Simulation summary

According to DFT-PBE, a sheet of BAs has an ionization potential of 4.9 eV.
According to DFT-PBE, orthorhombic ordered Ta0.5Nb0.5P in Imm2, No. 44 (+1% uniaxial strain along [100], other dimensions held) (remark: doubtful: the k-mesh, or the interpolation on it, may be too coarse) has a lowest optical phonon at the zone centre (negative if imaginary) of 154.7 cm⁻¹.
According to DFT-HSE06, cubic calcium disilicide in P4_332, No. 212 (remark: doubtful: the step to a band edge, which was taken from another method's bands, may not hold here) has a calculated band gap of 0.0 eV. In the lab, CaSi2 (Cc type, tetragonal) shows a band gap of 0 eV (a metal, no gap).
According to DFT-PBE, rhombohedral Hg2S6SeZn5 in R3m, No. 160 (remark: doubtful: the gap is so narrow that the bands may be crossed or inverted) has a calculated smallest direct gap of 0.049 eV.
At the DFT-PBEsol level, cubic CFe3Sc in Pm-3m, No. 221 (on the lattice of Fe3AlC) shows a net magnetic moment of 0.0 μB per atom.
According to DFT-PBE, LiNbO2 in P63/mmc (+0.5% biaxial strain in the (0001) plane) has a calculated smallest direct gap of 1.600 eV.
According to DFT (LDA), orthorhombic CrMnSi2 in Pmn2_1, No. 31 (remark: doubtful: it includes the strain energy of another functional's geometry) has a formation energy of -0.3 eV per atom.
At the DFT-PBE level, Na2NiO2 in I4/mmm shows a transverse speed of sound in a polycrystal of 1.861 km/s and an elastic Debye temperature of 232.0 K.
According to DFT-PBE, tetragonal ordered Ba0.5Sr0.5HfO3 in P4/mmm, No. 123 (remark: doubtful) has a hole mass (harmonic mean over directions) of 1.272 m_e.
According to PBE+D3(BJ), trigonal BeSeTeZn in P3m1, No. 156 (+1.5% biaxial strain in the (0001) plane) has a calculated smallest direct gap of 1.367 eV.
At the PET-MAD-S 1.6 (machine-learned potential) level, trigonal AsIn3NP in P3m1, No. 156 shows a formation energy of -0.1 eV per atom.
At the PET-OMat-S+D3(BJ) (machine-learned potential) level, 3R-molybdenum diselenide (+2% biaxial strain in the (0001) plane) shows a volume of 20 Å³ per atom.
According to DFT-PBE, trigonal ordered Mg0.5Zn0.5O in P3m1, No. 156 has a calculated band gap of 1.7 eV. Experiment gives Mg0.5Zn0.5O (alloy, P63mc) a band gap of 4.5 eV (film).
According to PBE+D3(BJ), rhombohedral ordered In0.5Ga0.5S in R3m, No. 160 has an elastic constant C13 of 12.26 GPa, an elastic constant C33 of 38.09 GPa and an elastic constant C44 of 10.38 GPa.
At the RPBE level, black arsenic shows a density of states within about 0.4 eV of the Fermi level of 0.102 states/eV per atom.
At the MACE-MPA-0 (machine-learned potential) level, trigonal AlN2Ti in P3m1, No. 156 shows a volume of 11 Å³ per atom.
According to DFT-PBEsol, CoSb in P63/mmc (on the lattice of CoAs) has a density of states within about 0.2 eV of the Fermi level of 0.449 states/eV per atom, a mean Fermi velocity of 6.657 10⁵ m/s and a largest spin moment on one atom of 0.000 μB.
According to DFT-PBE, tetragonal CFeMn2Si in P4/mmm, No. 123 has a density of 6.587 g/cm³, a mean distance to the nearest neighbour of 2.019 Å, a lattice constant a of 3.730 Å, a lattice constant c of 3.728 Å and a mean distance from the Si site to its 12 nearest neighbours of 2.637 Å.
At the PET-OMat-S+D3(BJ) (machine-learned potential) level, a sheet of ordered W0.5Mo0.5S2 shows a lowest optical phonon at the zone centre (negative if imaginary) of 145.8 cm⁻¹.
According to rev-vdW-DF2, monoclinic Pt3Se8Sn in C2/m, No. 12 (+2% biaxial strain in the (100) plane) has a density of states within about 0.4 eV of the Fermi level of 0.231 states/eV per atom.
At the HSE06@PBE level, orthorhombic ordered Pb3WO5Br1.5Cl0.5 in Amm2, No. 38 shows a calculated smallest direct gap of 3.931 eV.
According to DFT-PBEsol, Al7P2As5 in R3m has a formation energy of -0.5 eV per atom.
According to GFN1-xTB (tight binding), orthorhombic B5InP6 in Amm2, No. 38 has a volume of 18 Å³ per atom.
According to PET-OMat-S (machine-learned potential), orthorhombic HgPb2Se3 in Immm, No. 71 has a volume of 28 Å³ per atom.